{"formula": "LiSc2Mg8", "sg": "I4/mmm", "xc": "DFT-r2SCAN", "volume [Å3/atom]": 22}
{"formula": "Ba3Sn4Bi", "sg": "Cmc2_1", "xc": "r²SCAN+rVV10", "volume [Å3/atom]": 35}
{"formula": "NiCO3", "sg": "R-3c", "xc": "r²SCAN+U", "volume [Å3/atom]": 9, "experimental value": "volume 8.98 Å³/atom (diffraction)"}
{"formula": "spinel ZnFe2O4", "xc": "r²SCAN+U", "volume [Å3/atom]": 11, "experimental value": "volume 10.74 Å³/atom (diffraction)"}
{"formula": "Pd5BiAs", "sg": "P4/mmm", "xc": "DFT-r2SCAN", "volume [Å3/atom]": 17}
{"formula": "Cu", "sg": "Fm-3m", "xc": "DFT-r2SCAN", "volume [Å3/atom]": 11, "experimental value": "volume 11.79 Å³/atom (293 K, diffraction)"}
{"formula": "monoclinic SrAl2O4", "xc": "DFT-r2SCAN", "volume [Å3/atom]": 14, "experimental value": "volume 13.71 Å³/atom (diffraction)"}
{"formula": "Sc2PdAl", "sg": "Fm-3m", "xc": "DFT-r2SCAN", "volume [Å3/atom]": 19}
{"formula": "Pr3Ni4Si4", "sg": "Immm", "xc": "DFT-r2SCAN", "volume [Å3/atom]": 18}
{"formula": "glaserite-type Tl2MoO4", "sg": "P-3m1", "xc": "r²SCAN+rVV10", "volume [Å3/atom]": 19, "experimental value": "volume 19.68 Å³/atom (350 K, diffraction)"}
{"formula": "Tl2Cu2ZrTe4", "sg": "C222", "xc": "DFT-HSE06", "volume [Å3/atom]": 31}
{"formula": "BiRe2O6", "sg": "C2/c", "xc": "DFT-r2SCAN", "volume [Å3/atom]": 12}